Calculated properties

## D019 Co3Mo
EAM (force field) results
mean atomic volume: 12 Å^3/atom
lab value: volume 11.69 Å³/atom (diffraction)

## IrHfSr2O6 (C2/m), at 10 GPa
rSCAN results
electronic density of states near the Fermi level (within about 0.2 eV): 0.332 states/eV per atom
spin polarization near the Fermi level: -91.03 %
highest spin magnetic moment among all atomic sites: 0.619 μ_B

## CuMn4Hf5 (P4/mmm)
DFT (PBEsol) results
E_form: -0.2 eV/atom

## KCrS2O8 (P-3)
OFR2 results
mean atomic volume: 13 Å^3/atom

## HfLu3N4 (Cmmm)
PET-OMAD-S (machine-learned potential) results
G_VRH: 152.1 GPa
Young's modulus (Voigt–Reuss–Hill average): 369.9 GPa
Poisson's ratio νH in the Hill approximation: 0.215
longitudinal sound velocity vl (polycrystalline): 5.717 km/s
speed of sound (shear waves, polycrystal): 3.443 km/s
Debye temperature from elastic constants: 491.3 K

## Ni3CuCo6Ru6 (Fmm2)
r2SCAN meta-GGA results
mean atomic volume: 12 Å^3/atom

## C12H24As2Te2 (P-1)
MS-PBEl results
computed energy gap: 0.0 eV

## ordered Mg0.5Zn0.5PbP2O8 (C2/m)
DFT (PBEsol) results
computed energy gap: 1.2 eV